## monoclinic scandium orthotantalate (ScTaO4) (space group C2/c)
PBE results
volume: 11.3 A^3/atom

## rhombohedral ZrV4N5 (space group R-3m)
PBEsol results
volume: 9.1 A^3/atom

## monoclinic NiPdGeSi (space group P21/m), +3% biaxial strain in the (001) plane
PBE results
volume: 14.8 A^3/atom

## hexagonal AlSc2P3 (space group P-6m2)
LDA results
volume: 17.4 A^3/atom

## shandite-type Sn2Ni3S2, +2% biaxial strain in the (11-20) plane
PBEsol results
volume: 16.1 A^3/atom
experimental value: unstrained Sn2Ni3S2 (R-3m): volume = 16.25 Å³/atom (diffraction)

## cubic nickel monoselenide (NiSe) (space group F-43m)
AM05 results
volume: 18.6 A^3/atom
experimental value: NiSe (P63/mmc): volume = 15.55 Å³/atom (diffraction)

## MgAlCH (space group P4/mmm)
SevenNet-l3i5 (machine-learned potential) results
volume: 9.6 A^3/atom

## monoclinic Zr2Hf3C2N3 (space group Cm), +3% biaxial strain in the (100) plane
PET-OMAD-S (machine-learned potential) results
volume: 12.4 A^3/atom

## tetragonal ordered Sn0.5Ge0.5O (space group P4mm)
r2SCAN+rVV10 results
volume: 15.3 A^3/atom

## monoclinic ordered Si0.5Ge0.5 (space group P21/m), +2% biaxial strain in the (001) plane
GFN1-xTB (tight binding) results
volume: 23.7 A^3/atom

## CdTe (space group P63/mmc), at 1 GPa
PBEsol results
volume: 27.0 A^3/atom
experimental value: CdTe (F-43m) at ambient pressure: volume = 34.01 Å³/atom (diffraction)

## monoclinic TiNi (space group P21/m), -4.5% biaxial strain in the (010) plane
PBEsol results
volume: 12.7 A^3/atom
experimental value: unstrained TiNi (P21/m): volume = 13.73 Å³/atom (diffraction)

## tetragonal NbTiZrN3 (space group I4mm), -0.5% biaxial strain in the (001) plane
PBE results
volume: 10.9 A^3/atom

## Hf5SiN8 (space group R-3m)
MACE-MPA-0 (machine-learned potential) results
volume: 12.4 A^3/atom

## monoclinic GaInO3 (space group Cm)
PET-OMAD-S (machine-learned potential) results
volume: 12.0 A^3/atom
experimental value: GaInO3 (P63/mmc): volume = 11.42 Å³/atom (diffraction)

## hexagonal ReSr3H7 (space group P63/mmc), -3% uniaxial strain along [0001]
PBEsol results
volume: 14.8 A^3/atom

## cubic InCu3 (space group Pm-3m)
MACE-MPA-0 (machine-learned potential) results
volume: 14.4 A^3/atom

## TiSi (space group Cmmm)
PBE results
volume: 14.6 A^3/atom

## AuBr (space group Fm-3m)
r²SCAN results
volume: 24.0 A^3/atom
experimental value: AuBr (I41/amd): volume = 27.85 Å³/atom (diffraction)

## monoclinic ordered W0.5Mo0.5Si2 (space group P2), +0.8% biaxial strain in the (010) plane
PBEsol results
volume: 13.4 A^3/atom

## orthorhombic SnTi3 (space group Cmcm)
PBEsol results
volume: 17.3 A^3/atom

## Cd3ZnSe4 (space group Cmmm)
PBEsol results
volume: 21.5 A^3/atom

## cubic anhydrous beryllium sulfate (BeSO4) (space group F-43m)
r2SCAN+rVV10 results
volume: 14.7 A^3/atom
experimental value: BeSO4 (I-4): volume = 11.59 Å³/atom (diffraction)

## monoclinic ordered Sb2Te0.75Se2.25 (space group Pm), +0.5% uniaxial strain along [010]
PBE+D3(BJ) results
volume: 27.7 A^3/atom

## cubic InGd (space group Pm-3m)
PET-OMat-S (machine-learned potential) results
volume: 27.5 A^3/atom
experimental value: volume = 28.09 Å³/atom (diffraction)

## trigonal Al2GaIn3N6 (space group P3m1), -2% uniaxial strain along [0001]
PBEsol results
volume: 13.0 A^3/atom

## TiHfCN (space group R3m), -1.5% uniaxial strain along [0001]
r²SCAN results
volume: 10.9 A^3/atom

## RuNiSi4 (space group P4/mmm)
SevenNet-0 (machine-learned potential) results
volume: 14.3 A^3/atom

## W (space group Im-3m)
PBE results
volume: 16.1 A^3/atom
experimental value: volume = 15.85 Å³/atom (diffraction)

## hexagonal MgAgBO3 (space group P63/mmc)
PBEsol results
volume: 10.5 A^3/atom

## hexagonal SnPbNa2O4 (space group P-6m2)
PBE results
volume: 16.6 A^3/atom

## tetragonal ordered ZnS0.5Se0.5 (space group P-4m2)
Stillinger-Weber (force field) results
volume: 21.5 A^3/atom